Calculated properties

[HSE06] SnHfO4 (Cmmm), N atom occupying an O lattice site (N_O) (next to 1 Hf and 2 Sn), sublattice concentration 1/16 (remark: doubtful): calculated largest energy gap near the Fermi level = 2.986 eV
[PBEsol] alpha-Si3N4, Al atom occupying a Si lattice site (Al_Si) (site 1 of 2), sublattice concentration 1/12: calculated largest energy gap near the Fermi level = 4.640 eV, calculated energy gap between occupied and unoccupied states = 0.000 eV [experiment: undoped Si3N4 (P31c): optical gap = 5.6 eV (powder, diffuse reflectance edge)]